1. CaLaCu [Cmcm, no. 63]: WC volume 28.5 Å³ per atom
2. Cu2CdSiSeSTe2 [P1, no. 1]: HSE06 volume 24.4 Å³ per atom
3. Mg5SeTe4 [I-4m2, no. 119]: PBEsol+D3(BJ) volume 31.3 Å³ per atom
4. LaPtAs [I4_1md, no. 109]: MS-PBEl volume 22.5 Å³ per atom
5. In4SeS5 [Cm]: PET-MAD-S 1.6+D3(BJ) (machine-learned potential) volume 23.2 Å³ per atom
6. LiScCl4 [P2/m, no. 10]: PET-OMAD-S+D3(BJ) (machine-learned potential) volume 21.0 Å³ per atom
7. Hg2Zn3S4Se [R3m]: Stillinger-Weber (force field) volume 22.4 Å³ per atom
8. Hf2WSb [P4/mmm, no. 123]: MS1 volume 19.4 Å³ per atom
9. SrAuSn2Si [I4mm]: r²SCAN volume 24.6 Å³ per atom
10. InAl2P3 [I-4m2, no. 119], uniaxial strain ε = +3% along [001]: r²SCAN volume 22.3 Å³ per atom
11. SrPb5Te6 [C2/m, no. 12]: PBEsol volume 34.0 Å³ per atom
12. NiPt3 [R-3m, no. 166]: r²SCAN (remark: doubtful) volume 14.4 Å³ per atom
13. YAgTe2 [P212121]: HISS volume 30.2 Å³ per atom
14. Sr2Sn4Sb3As [Cm, no. 8]: PBEsol volume 30.4 Å³ per atom
15. SrRh2P2 [P3221]: PBEsol volume 18.0 Å³ per atom
16. Y2BC3 [Imm2, no. 44]: PBEsol volume 10.0 Å³ per atom
17. Ba3O2S [P-3m1, no. 164]: PBEsol volume 23.8 Å³ per atom
18. LuAlCl6 [C2, no. 5]: vdW-DF-cx volume 25.5 Å³ per atom
19. RhAg4 [I4/m, no. 87], uniaxial strain ε = -1.2% along [001]: BLYP volume 18.3 Å³ per atom
20. LaScIn2O6 [R-3, no. 148], uniaxial strain ε = +1.6% along [11-20]: r²SCAN+rVV10 volume 15.1 Å³ per atom
21. TlInBi2O8 [C2/m, no. 12]: r²SCAN volume 15.9 Å³ per atom
22. SnGeSi2O8 [Immm, no. 71]: PBEsol volume 9.3 Å³ per atom
23. zinc-blende CdSe [F-43m], -3% uniaxial strain along [110]: r²SCAN volume 28.6 Å³ per atom; vs experiment: unstrained CdSe (P63mc): volume 28.05 Å³/atom (diffraction)
24. Sn3Te2Se [P-3m1]: PET-OMat-S (machine-learned potential) volume 31.1 Å³ per atom
25. NiCu5 [C2/m, no. 12]: mBEEF volume 11.1 Å³ per atom
26. Hf2PtTe6 [P-3m1, no. 164]: rVV10 volume 30.0 Å³ per atom
27. Al3NPSb [P3m1, no. 156]: PBEsol volume 18.8 Å³ per atom
28. YZrAs2 [R-3m]: r²SCAN+SOC volume 22.2 Å³ per atom
29. Co5Si [Cmmm, no. 65]: HSE06 (remark: doubtful) volume 11.4 Å³ per atom
30. CdHgSSe [Pmm2, no. 25]: PBEsol volume 26.7 Å³ per atom
31. Ge5SSeTe3 [Cm], -1% biaxial strain in the (001) plane: PET-OMAD-S (machine-learned potential) volume 23.9 Å³ per atom
32. MgCd3Se3Te [P3m1, no. 156]: HSE06 volume 29.9 Å³ per atom